First-principles data

formula, space group, case, functional, remark, result, expt.
AuInPd2, "P-3m1, trigonal", cell parameters taken from AuAg2In, PBEsol, -, electrical resistivity at 300 K 13 μΩ·cm, -
AgLaSb2, "P4/nmm, tetragonal", -, LDA, -, mean atomic volume 25 Å^3/atom, -
zinc-blende ZnS, F-43m, -, HSE06, -, theoretical Eg 3.5 eV, "band gap 3.6 eV (β, 0 K)"
Bi2BrLuO4, "P4/mmm, tetragonal", -, PBE, -, theoretical Eg 1.4 eV, -
antifluorite Li2Te, Fm-3m, at 4.5 GPa, GW (G0W0@PBE), -, theoretical Eg 3.4 eV, -
CNNbTi, "P4/mmm, tetragonal", -, PBE, -, E_f -1.1 eV atom⁻¹, -
Ga2PAs, P-4m2, on the lattice of In2PAs, B3LYP, -, theoretical smallest valence-to-conduction band gap at the same k-point 0.467 eV, "GaP0.5As0.5 (alloy, F-43m): smallest direct gap 2.04 eV (polycrystal, 1e+17 carriers per cm³, 300 K, electroreflectance)"
ClCs, "P6_3/mmc, hexagonal", -, PBE, -, E_f -2.0 eV atom⁻¹, ClCs (Pm-3m): formation enthalpy -106.6 kcal/mol (298 K)
MgO, Fm-3m, at 4.5 GPa, rigid-ion Morse (force field), -, mean atomic volume 9 Å^3/atom, "MgO (Fm-3m) at ambient pressure: volume 9.35 Å³/atom (300 K, diffraction)"
B2 CuPd, -, -1.2% biaxial strain parallel to (001), PBEsol, -, softest optical mode frequency at q = 0 (negative if unstable) 221.1 cm^-1; phonon contribution to the basal-plane electrical resistivity at 300 K 4.442 μΩ·cm; e-ph resistivity at 300 K (I ∥ c) 4.586 μΩ·cm; EPC constant λ 0.116; conduction-electron mean free path at 300 K 27.33 nm, "unstrained CuPd (Pm-3m): resistivity 5.48 μΩ cm (polycrystal, 295 K, resistometry)"
AlBaHSi, "P3m1, trigonal", -2.4% axial strain in the [0001] direction, PBEsol on HSE06 bands+SOC, -, "electron mobility averaged over all directions at 300 K 142.8 cm²/Vs; μe along the stress axis at 300 K 55.62 cm²/Vs; μn (⊥ stress, avg., 300 K) 186.3 cm²/Vs; directionally averaged hole mobility at 300 K 126.2 cm²/Vs; hole mobility parallel to the applied stress at 300 K 80.53 cm²/Vs; average hole mobility perpendicular to the stress at 300 K 148.9 cm²/Vs", -
Pd, Fm-3m, +2.4% uniaxial strain along [001], PBEsol, -, crystal density 12.10 g/cm^3; mean distance to the closest neighbouring atom 2.713 Å; shortest Pd–neighbor distance in the first coordination shell 2.713 Å; maximum first-shell bond length around palladium 2.760 Å; mean transverse strain ε_trans -0.954 %, unstrained Pd (Fm-3m): density 12.02 g/cm³ (wrought metal)
Ag2B2CY, "I4/mmm, tetragonal", -, PBEsol, -, "elastic stiffness constant C33 268.0 GPa; elastic stiffness constant C44 34.92 GPa; direction-averaged Drude plasma frequency 4.958 eV; bare in-plane plasma frequency ωp,ab 5.084 eV; Drude plasma energy ħω_p along the c axis 4.695 eV; directionally averaged resistivity–mean free path product 14.57 10⁻¹⁶ Ω m²", -
MgSSeZn, "P3m1, trigonal", pressure: 3 GPa, PET-MAD-S 1.6+D3(BJ) (machine-learned potential), -, "mean κ_lat (T = 300 K) 13.28 W m⁻¹ K⁻¹; κL (⊥ c, 300 K) 14.06 W m⁻¹ K⁻¹; c-axis phonon thermal conductivity κph at T = 300 K 11.71 W m⁻¹ K⁻¹; average lattice thermal conductivity of the isotopically pure crystal at 300 K 14.28 W m⁻¹ K⁻¹", -
MgSe, "Cmc2_1, orthorhombic", -, PET-OMAD-S (machine-learned potential), -, Debye temperature ΘD from the average sound velocity 210.4 K, -
Mg2TlY3, "P-3m1, trigonal", -, LAK, doubtful: it includes the strain energy of another functional's geometry, formation energy referenced to the Pm-3m phases of YTl and YMg -35.91 meV/atom, -
BGa2P3, "P3m1, trigonal", -, HSE06@PBE, -, theoretical Eg 1.6 eV, -
AuPd2SbSn, "P3m1, trigonal", -, r2SCAN+SOC, doubtful: it includes the strain energy of another functional's geometry, E_f -0.3 eV atom⁻¹, -
GePbSeTe, "R3m, rhombohedral", -, PBEsol, -, E_f -0.3 eV atom⁻¹, -
rock-salt BaS, Fm-3m, -, PET-OMAD-S (machine-learned potential), -, mean atomic volume 32 Å^3/atom, volume 32.58 Å³/atom (diffraction)
zinc-blende InP, F-43m, -3% uniaxial strain along [001], GFN1-xTB (tight binding), -, E_strained − E_unstrained 3.500 meV/atom; uniaxial stress (tension positive) -1.385 GPa, -
CaC2, I4/mmm, "+2.4% biaxial strain in the (100) plane, other dimensions held", HSE06@PBE, -, theoretical Eg 2.5 eV, -
monoclinic O2Zr, "P2_1/c, monoclinic", pressure: 12 GPa, PBEsol, without LO-TO splitting, maximum zone-center phonon frequency (no LO-TO splitting) 745 cm^-1, "O2Zr (monoclinic, P21/c) at ambient pressure: highest zone-centre phonon 757 cm⁻¹ (highest Raman-active mode, Raman spectroscopy)"
InB2N2P, P3m1, -, LDA, -, theoretical smallest valence-to-conduction band gap at the same k-point 0.517 eV, -